DFT results

crystal	symmetry	case	method	remark	result	measured
YGaAlN3	Cm	-	PBE	-	directionally averaged hole effective mass (harmonic mean) 1.252 mₑ; Voigt–Reuss–Hill shear modulus 66.50 GPa; isotropic Young's modulus in the Voigt–Reuss–Hill (VRH) scheme 174.5 GPa; isotropic Poisson ratio (VRH) 0.312; longitudinal wave velocity of the polycrystalline aggregate 7.116 km/s; transverse acoustic velocity vT in polycrystalline form 3.717 km/s	-
tetragonal HfNbC₂	P4/mmm, no. 123	Zr substitutional on Hf (Zr_Hf), on 1 of 8 sublattice sites	PBEsol	-	DOS near EF (about ±0.4 eV) 0.280 states/eV per atom	-
monoclinic PtNi₃Si₄	Pm, no. 6	Au substitutional on Ni (Au_Ni) (site 2 of 3), Au doping level: 16.7%	r2SCAN	-	unit-cell edge length a 5.317 Å; lattice parameter b 3.460 Å; c-axis lattice parameter 5.793 Å; mean dopant–neighbour distance over the 10 closest atoms 2.655 Å; change in average atomic volume 4.652 %	-
Pt2STeSe2	P3m1	-	LDA	-	calculated bandgap energy 0.00 eV	-
(001) cubic SnOS surface	P2₁3, no. 198	film 8.6 angstroms in thickness	PBEsol	-	VBM depth below vacuum 6.01 eV	-
YSi2NbO8	I-4m2	Ga substituting for Si (site 1 of 2), 25% Ga	r2SCAN	-	net spin magnetisation per cell 1 μ_B; highest spin magnetic moment among all atomic sites 0.134 μ_B	-
NiSi2	Fm-3m	Fe substituting for Ni, 1 in 8	LDA	-	DOS near EF (about ±0.4 eV) 0.217 states/eV per atom	-
LaScTa2O8	Cm	-	PBEsol	-	enthalpy of formation -3.20 eV atom⁻¹	-
cubic SrSi₂	P4₃32, no. 212	-	PBEsol	-	unit-cell edge length a 6.498 Å	a = 6.54 Å (SrSi2 type)
cubic Ti₄PdPt₃Sn₄	P4̄3m, no. 215	-	PBEsol	-	directionally averaged hole effective mass (harmonic mean) 0.782 mₑ	-
cubic CaF₂	Fm3̄m, no. 225	-	PBE	-	ε(0) 8.4	static permittivity 6.81 (cubic, single crystal, 300 K)
(110) tetragonal RuFe₂Ni surface	P4/mmm, no. 123	film 6.3 angstroms in thickness	PBE	-	DOS near EF (about ±0.2 eV) 1.560 states/eV per atom; spin polarisation of the electronic states near the Fermi level -12.34 %; highest spin magnetic moment among all atomic sites 2.763 μ_B	-
Ti2NbN3	Immm	(001) surface, 18.2 Å film	PBEsol	-	DOS near EF (about ±0.2 eV) 0.429 states/eV per atom	-
(001) orthorhombic NbPSe surface	Immm, no. 71	film 12.4 angstroms in thickness	r2SCAN	-	work function Φ 5.14 eV	-
monoclinic ordered W₀.₇₅Mo₀.₂₅Si₂	P2/m, no. 10	neutral antisite W on the Si sublattice (W_Si) (site 3 of 4), vs. pure elements, 24 atoms/cell	r2SCAN	-	formation energy 4.04 eV	-
trigonal NbWMo₂S₈	P3m1, no. 156	neutral S vacancy defect (v_S) (site 4 of 8), 36-site supercell	PBE+D3(BJ)	-	DOS near EF (about ±0.4 eV) 0.212 states/eV per atom	-
(0001) A-type Sc₂O₃ surface	-	film 5.6 angstroms in thickness	PBEsol	-	conduction band minimum below the vacuum level 3.18 eV	-
tetragonal SnPbSe₂	P4/mmm, no. 123	-	WC	doubtful: it includes the strain energy of another functional's geometry	ΔH_mix relative to PbSe (Fm3̄m) and SnSe (Fm3̄m) 7.410 meV per atom	-
(110) zinc-blende SiC surface	-	hydrogen-terminated film, 7.7 Å thick	HSE06@PBE	-	VBM depth below vacuum 5.69 eV	-
rhombohedral HfZrCN	R3m, no. 160	neutral interstitial H atom (Hᵢ), vs. pure elements, 28 atoms/cell	LDA	-	formation energy 1.00 eV	-
BiSb3Te6	Cm	sheet, 1 layer	LDA	-	conduction band minimum below the vacuum level 4.48 eV	-
InGaAsSb	R3m	(11-20) surface, 6.5 Å film	PBEsol	doubtful: the gap is so narrow that the bands may be crossed or inverted	calculated lowest direct bandgap 0.335 eV	-
trigonal Sn₄TeS₃Se₄	P3m1, no. 156	ultrathin sheet, 2 monolayers	revPBE+D3(BJ)	-	directionally averaged hole effective mass (harmonic mean) 0.848 mₑ	-
monoclinic Zn₂In₃GaTe₈	C2, no. 5	-	PET-MAD-S 1.6 (machine-learned potential)	-	enthalpy of formation -0.51 eV atom⁻¹	-
(001) tetragonal CuAl₄ surface	I4/m, no. 87	film 7.9 angstroms in thickness	MACE-MPA-0 (machine-learned potential)	-	E_surf 0.86 J/m2	-
GeHfSn4N8	Pm	-	r2SCAN	doubtful	directionally averaged hole effective mass (harmonic mean) 1.712 mₑ	-
InS	C2/m	sheet, 1 layer	r2SCAN+D4	-	average electron effective mass 0.38 mₑ	-
monoclinic ordered ZnS₀.₆Te₀.₄	C2, no. 5	-	PBEsol	-	unit-cell edge length a 12.58 Å; lattice parameter b 5.636 Å; c-axis lattice parameter 8.900 Å; mass density 5.041 g/cm³; average distance from each atom to its closest neighbor 2.386 Å; avg. distance from Te to its 4 NNs 2.600 Å	-
Ti3CoPt2GeSi2	Amm2	-	PET-OMat-S (machine-learned potential)	-	enthalpy of formation -0.83 eV atom⁻¹	-
TiO₂	-	(001) slab, around 14 angstroms thick, outermost oxygen swapped out for sulfur	HSE06	-	calculated lowest direct bandgap 3.344 eV	-
InGaSe2	Pmn21	-	PBEsol	-	unit-cell edge length a 3.970 Å; lattice parameter b 4.492 Å; c-axis lattice parameter 10.60 Å	-
hexagonal KCaCO₃F	P6̄m2, no. 187	-	MACE-MPA-0 (machine-learned potential)	-	atomic volume 14.9 Å3/atom	volume 14.34 Å³/atom (295 K, diffraction)